Computed values

MgCr6Al2GaAs3 [P-6m2] by DFT-LDA -> density of states within about 0.4 eV of the Fermi level 0.741 states/eV per atom
monoclinic SiWO<sub>5</sub> [No. 6] by DFT (PBE) (remark: doubtful) -> hole mass (harmonic mean over directions) 3.541 m_e
orthorhombic B<sub>4</sub>AlP<sub>4</sub>As [No. 44] by MACE-MPA-0 (machine-learned potential) -> bulk modulus 114 GPa
trigonal SnMgN<sub>2</sub> [No. 156], on the lattice of MgGeN2 by HSE06 hybrid DFT -> calculated smallest direct gap 1.530 eV [lab value: unstrained SnMgN2 (alloy, Fm-3m): band gap = 2.3 eV]
t-VLaO<sub>4</sub>, +3% biaxial strain in the (100) plane, other dimensions held by r2SCAN meta-GGA -> energy relative to the unstrained cell 23.95 meV/atom, mean in-plane stress, positive in tension 8.062 GPa
orthorhombic PbSnSe<sub>2</sub> [No. 31] by r²SCAN+rVV10 -> calculated band gap 0.8 eV
ordered WS<sub>1.5</sub>Se<sub>0.5</sub>, two-dimensional (2D) nanosheet, +4% biaxial strain in its plane by DFT-LDA -> calculated smallest direct gap 1.336 eV
cubic Ga<sub>2</sub>PdLi [No. 225], at 10 GPa by PET-OMat-S (machine-learned potential) -> lowest optical phonon at the zone centre (negative if imaginary) 173.0 cm⁻¹
orthorhombic CuNi [No. 59] by DFT-LDA -> net magnetic moment 0.1 μB per atom
trigonal Ga<sub>2</sub>NP [No. 156] by DFT (PBEsol) -> formation energy -0.3 eV per atom
beta-cristobalite-type GeO<sub>2</sub> [No. 122] by B3LYP -> calculated smallest direct gap 5.856 eV [lab value: GeO2 (rutile, P42/mnm): band gap = 4.68 eV (10 K, optical absorption)]
tetragonal CSi<sub>7</sub> [No. 115] by GFN1-xTB (tight binding) -> elastic constant C33 154.3 GPa, elastic constant C44 67.30 GPa, Poisson's ratio (Hill average) 0.282, Vickers hardness (empirical estimate) 8.218 GPa, longitudinal speed of sound in a polycrystal 8.834 km/s, transverse speed of sound in a polycrystal 4.864 km/s